DFT results

Formula, Symmetry, experimental value, Theory, Average volume per atom [Å³ per atom]
TlBiO₂Cl₂, Pmmn, -, DFT (r2SCAN), 21
Cs2Hg6S7, P42nm, "volume 27.62 Å³/atom (215 K, diffraction)", r²SCAN+rVV10, 27
Ge₂OsS₂, P2₁/c, -, DFT (r2SCAN), 17
LaLu₃O₆, P6₃/m, -, r²SCANh, 15
SrHg, Pm3̄m, volume 30.93 Å³/atom (diffraction), DFT (r2SCAN), 31
Rb₂MnCrO₄, I4̄, -, DFT-PBE, 17
SbB3S6, R3, -, DFT (r2SCAN), 31
Na2GeB6Bi, P-3m1, -, r²SCAN+rVV10, 15
Ni2ScRuO6, R3, -, r²SCAN+U, 11
CsTlO₂, R3̄m, -, r²SCAN+rVV10, 18
KCuS, R32, -, r²SCAN+rVV10, 25
LiCr2O4, Imma, -, DFT (r2SCAN), 10